optPBE-vdW predicts that InGa3P3Sb in Pm has a lowest optical phonon at the zone centre (negative if imaginary) of 44.91 cm⁻¹.

DFT (r2SCAN) predicts that cubic HfV₃ in Fm3̄m has a lowest optical phonon at the zone centre (negative if imaginary) of 101.1 cm⁻¹.

EAM (force field) gives orthorhombic Ta₄Pd in Fmmm (remark: doubtful: it relaxed to a cell whose proportions differ from the given one's by over 8%) a lowest optical phonon at the zone centre (negative if imaginary) of 35.54 cm⁻¹.

DFT (r2SCAN) gives rhombohedral YAl₃O₆ in R3 (uniaxial strain ∥ [0001]: +0.75%) a lowest optical phonon at the zone centre (negative if imaginary) of 166.2 cm⁻¹, a mean electronic relative permittivity of 3.477, a long-wavelength refractive index (mean over directions) of 1.865 and a birefringence (extraordinary less ordinary index) of -0.035.

DFT (r2SCAN) predicts that BaRuF6 in R-3m (remark: doubtful: the run may have ended in a false, metastable or unconverged electronic or spin state) has a lowest optical phonon at the zone centre (negative if imaginary) of -352.6 cm⁻¹.

DFT (PBEsol) gives BaCaAs2 in P-6m2 (-2% uniaxial strain along [1-100]) a lowest optical phonon at the zone centre (negative if imaginary) of 95.20 cm⁻¹.

DFT (r2SCAN) predicts that orthorhombic Ta₂Nb₂AsN₃ in Pmm2 has a lowest optical phonon at the zone centre (negative if imaginary) of 83.60 cm⁻¹.

PET-MAD-S 1.6 (machine-learned potential) gives orthorhombic Ga₃AlSbAs₃ in Amm2 a lowest optical phonon at the zone centre (negative if imaginary) of 55.76 cm⁻¹, a mean lattice thermal conductivity at 300 K of 25.54 W/(m K) and a mean lattice thermal conductivity at 300 K with a single isotope of each element of 26.02 W/(m K).

SevenNet-0+D3(BJ) (machine-learned potential) gives tetragonal SrTaNO₂ in P4mm a lowest optical phonon at the zone centre (negative if imaginary) of 88.28 cm⁻¹.

DFT (PBEsol) gives rhombohedral Ga₂S₃ (digallium trisulfide) in R3̄ a lowest optical phonon at the zone centre (negative if imaginary) of 74.29 cm⁻¹.

DFT (PBEsol) predicts that YScC in P2/m has a lowest optical phonon at the zone centre (negative if imaginary) of 129.5 cm⁻¹.

DFT (PBEsol) predicts that Ti2V2N3 in C2/m has a lowest optical phonon at the zone centre (negative if imaginary) of 213.2 cm⁻¹, an electron-phonon coupling constant λ of 0.438 and an electrons' mean free path at 300 K of 4.050 nm.

DFT (PBEsol) gives rhombohedral Lu₂RuNi₃ in R3̄m (biaxial ε∥ = -1.2%, (101̄0) plane) a lowest optical phonon at the zone centre (negative if imaginary) of 104.1 cm⁻¹.

rigid-ion Morse (force field) predicts that rhombohedral MgAl₂GeO₆ in R3 has a lowest optical phonon at the zone centre (negative if imaginary) of 223.1 cm⁻¹.

EAM (force field) predicts that MoPt2-type WPt₂ (uniaxial strain ∥ [100]: -0.75%) has a lowest optical phonon at the zone centre (negative if imaginary) of 64.99 cm⁻¹.

SevenNet-0 (machine-learned potential) predicts that MoRu4Al3 in P4/mmm has a lowest optical phonon at the zone centre (negative if imaginary) of 48.76 cm⁻¹.

DFT-LDA predicts that tetragonal Pb₅GeSn₄ in I4̄m2 (at p = 4 GPa) has a lowest optical phonon at the zone centre (negative if imaginary) of 15.10 cm⁻¹.

PET-OMAD-S (machine-learned potential) gives rhombohedral Zr₃V₃N₄ in R32 a lowest optical phonon at the zone centre (negative if imaginary) of 162.7 cm⁻¹.

DFT (PBEsol) predicts that NbTi3N4 in Pmmm has a lowest optical phonon at the zone centre (negative if imaginary) of 164.7 cm⁻¹.

DFT (r2SCAN) predicts that orthorhombic CdZn₂Se₃ in Imm2 has a lowest optical phonon at the zone centre (negative if imaginary) of 51.21 cm⁻¹, a mean electronic relative permittivity of 6.492 and a long-wavelength refractive index (mean over directions) of 2.548.

hybrid DFT (HSE06) predicts that hexagonal TiC (titanium(IV) carbide) in P6̄m2 (keeping the TiN lattice) has a lowest optical phonon at the zone centre (negative if imaginary) of 265.7 cm⁻¹.

HISS predicts that tetragonal CoPt₂Ni in P4/mmm (remark: doubtful) has a lowest optical phonon at the zone centre (negative if imaginary) of 118.3 cm⁻¹.

DFT (PBEsol) predicts that rhombohedral HfTeH₂ in R3m has a lowest optical phonon at the zone centre (negative if imaginary) of 138.5 cm⁻¹.

DFT (r2SCAN) gives cubic NaK₃TiS₄ in P4̄3m a lowest optical phonon at the zone centre (negative if imaginary) of -70.45 cm⁻¹, a mean electronic relative permittivity of 2.466, a long-wavelength refractive index (mean over directions) of 1.571 and a birefringence (extraordinary less ordinary index) of 0.000.

PET-OMAD-S+D3(BJ) (machine-learned potential) gives γ-H₄NBr in P4/nmm (uniaxial strain ∥ [100]: +1.5%) a lowest optical phonon at the zone centre (negative if imaginary) of 65.97 cm⁻¹.

DFT (PBEsol) predicts that cubic WSi in P2₁3 (keeping the CrSi lattice) has a lowest optical phonon at the zone centre (negative if imaginary) of 146.7 cm⁻¹.

hybrid DFT (HSE06) predicts that hexagonal Mg₃Y₃Zn₂Al in P6̄2m has a lowest optical phonon at the zone centre (negative if imaginary) of 97.27 cm⁻¹.

DFT (r2SCAN) predicts that rhombohedral Cs₃Au₃P₂ in R3̄m has a lowest optical phonon at the zone centre (negative if imaginary) of 34.00 cm⁻¹.

DFT (r2SCAN) gives Na2Li2CaP2 in R-3m a lowest optical phonon at the zone centre (negative if imaginary) of 133.5 cm⁻¹, a mean electronic relative permittivity of 6.516 and a long-wavelength refractive index (mean over directions) of 2.553.

hybrid DFT (HSE06) predicts that BaPtAuGe2 in I-4m2 has a lowest optical phonon at the zone centre (negative if imaginary) of -47.66 cm⁻¹.

PET-OMat-S (machine-learned potential) gives trigonal Mg₂Cd₂S₃Se in P3m1 a lowest optical phonon at the zone centre (negative if imaginary) of 33.62 cm⁻¹, a mean lattice thermal conductivity at 300 K of 8.105 W/(m K), a lattice thermal conductivity across the c axis at 300 K of 9.526 W/(m K), a lattice thermal conductivity along the c axis at 300 K of 5.262 W/(m K) and a mean lattice thermal conductivity at 300 K with a single isotope of each element of 8.398 W/(m K).

r2SCAN+D3(BJ)-ATM predicts that spinel zinc gallium oxide in Fd3̄m (uniaxial strain ∥ [111]: -1%) has a lowest optical phonon at the zone centre (negative if imaginary) of 132.5 cm⁻¹, a mean electronic relative permittivity of 3.827, a long-wavelength refractive index (mean over directions) of 1.956 and a birefringence (extraordinary less ordinary index) of -0.009. In the lab, unstrained ZnGa2O4 (Fd-3m) shows an electronic permittivity of 3.78 (single crystal, infrared ellipsometry). In the lab, unstrained ZnGa2O4 (spinel, Fd-3m) shows a refractive index of 1.936 (single crystal, at 800 nm, ellipsometry).